Task: estimate the MACE-MPA-0 (machine-learned potential) result for CuAg₃O₂ (#166).
Answer: mean atomic volume 17.2 Å³ per atom

In the lab, MnS2 (Pa-3) shows a volume of 18.76 Å³/atom (diffraction).
Q: What does GGA-PBEsol give for MnS₂ (manganese disulphide) (#227)?
A: The mean atomic volume is 17.1 Å³ per atom.

Q: What does r2SCAN+D3(BJ) give for MoW₃S₁₂ (#75)?
A: The mean atomic volume is 23.8 Å³ per atom.

Task: estimate the r²SCAN result for CsCl-type YCu.
Answer: mean atomic volume 20.8 Å³ per atom

When HfPdSi (Pnma) is measured, the volume is 16.05 Å³/atom (diffraction).
Task: estimate the GGA-PBEsol result for HfPdSi (#62).
Answer: mean atomic volume 15.9 Å³ per atom

When InN (P63mc) is measured, the volume is 15.39 Å³/atom (diffraction).
Q: What does PET-OMat-S (machine-learned potential) give for wurtzite indium mononitride (#186)?
A: The mean atomic volume is 16.1 Å³ per atom.

Task: estimate the GGA-PBEsol result for LaOBiTe₂ (#129).
Answer: mean atomic volume 28.4 Å³ per atom

As measured, SiC (F-43m) has a volume of 10.35 Å³/atom (diffraction).
Q: What does GGA-PBEsol give for 3C-carborundum?
A: The mean atomic volume is 10.4 Å³ per atom.

Q: What does r²SCAN give for Hf₃ZrMo₂N₆ (#146)?
A: The mean atomic volume is 11.4 Å³ per atom.

Task: estimate the r²SCAN result for HfTiO₄ (hafnium titanate) (#47).
Answer: mean atomic volume 11.5 Å³ per atom

Q: What does GGA-PBEsol give for Li₄PH (#88)?
A: The mean atomic volume is 14.3 Å³ per atom.

Task: estimate the DFT-LDA result for Ir₂PdNiSi₄ (#6).
Answer: mean atomic volume 13.5 Å³ per atom